Simulation summary

At the HSE06 level, a neutral Pd_Sb center (5-fold site) in tetragonal La₂Pd₄Sb₃As [P-4m2] (30-atom cell) shows an electronic density of states near the Fermi level (within about 0.4 eV) of 0.360 states/eV per atom.
At the LDA level, cubic ZrCuGa(110) surface [F-43m] (8.4 Å film) shows a workfunction of 4.11 eV.
According to r2SCAN, monoclinic La₈Bi₂AsP₃Te₂ [C2/m] has an electronic density of states near the Fermi level (within about 0.4 eV) of 0.334 states/eV per atom and a formation energy referenced to the P2/m phases of La₄BiAs₂Te and La₄BiP₂Te of 0.552 meV/atom.
According to PBEsol, NaCl-type USb(110) surface (8.6 Å film) has an electronic density of states near the Fermi level (within about 0.2 eV) of 3.494 states/eV per atom, a spin polarization near EF of 86.48 % and a maximum spin magnetic moment on a single atom of 2.523 μB.
According to OFR2, a neutral Zn_Sc center (13-fold site) in tetragonal YSc₂Zn [P4mm] (32-atom cell, from the pure elements) (remark: doubtful: it includes the strain energy of another functional's geometry) has a formation energy of 0.22 eV.
According to HSE06, Al substituting for Zn (site 4 of 4) in Hg2Zn4STe5 [P1] (1 in 12) has a calculated maximum bandgap in the neighbourhood of the Fermi energy of 0.922 eV and a calculated ε(lowest unoccupied) − ε(highest occupied) of 0.000 eV.
According to MACE-MPA-0 (machine-learned potential), Gadox (Gd₂O₂S) has an E_form of -3.26 eV/atom. Measurements on it find a formation enthalpy of -1744 kJ/mol (powder, average of compiled experimental values).
At the SG4 level, hexagonal LaPdP(11-20) surface [P6₃/mmc] (6.3 Å film) (remark: doubtful: it includes the strain energy of another functional's geometry) shows a specific surface energy of 1.43 J m-2.
At the PBEsol level, Cs2SnCl2At2 [I4/mmm] shows an atomic volume of 42.1 Å3/atom.
According to B3PW91, SiC2N4 [Pn-3m] has a median optical transition energy of 8.074 eV.
According to r²SCAN+SOC, Sn substituting for Bi in Mg2InBi [P4/mmm] (1 in 8) has an electronic density of states near the Fermi level (within about 0.4 eV) of 0.353 states/eV per atom.
At the HSE06 level, the (100) surface of Ti2PtSi2 [P4/mbm] (9.3 Å film) shows an electronic density of states near the Fermi level (within about 0.2 eV) of 0.476 states/eV per atom.